Experimentally, unstrained VPt (P4/mmm) has a volume of 14.08 Å³/atom (diffraction).
Task: estimate the PBEsol result for B19 VPt (+3.6% uniaxial deformation along [100]).
Answer: volume 14.1 Å³/atom

Experimentally, SiO2 (alpha, P3121) has a formation enthalpy of -910.94 kJ/mol, or -3.1471 eV/atom (298 K).
Task: estimate the MACE-MPA-0 (machine-learned potential) result for fluorite-type SiO2 (space group Fm-3m).
Answer: E_form -1.82 eV/atom

Task: estimate the HSE06 result for In2Al6As7Sb (space group P3m1).
Answer: computed band gap 0.28 eV

Q: What does PET-OMat-S (machine-learned potential) give for Ag₂SbGaTe₄ (space group C2)?
A: The lowest ω_opt(Γ) (< 0 if imaginary) is 28.82 cm^-1.

Task: estimate the r²SCAN result for PbSrTi₂O₆ (space group P4/mmm) (at p = 4 GPa) (remark: doubtful).
Answer: effective mass of electrons 0.66 m_e

Q: What does RPA@PBEsol give for Nb₂Co₄Al₃ (space group P3̄m1) (remark: doubtful: it includes the strain energy of another functional's geometry)?
A: The E_form is -0.27 eV/atom.

Task: estimate the PBEsol result for MnCu₄ZnGaSn (space group P4/mmm).
Answer: magnetic moment per atom 0.46 Bohr magnetons per atom

Q: What does SevenNet-l3i5 (machine-learned potential) give for LaAgOSe (space group P4/nmm)?
A: The incompressibility is 66 GPa.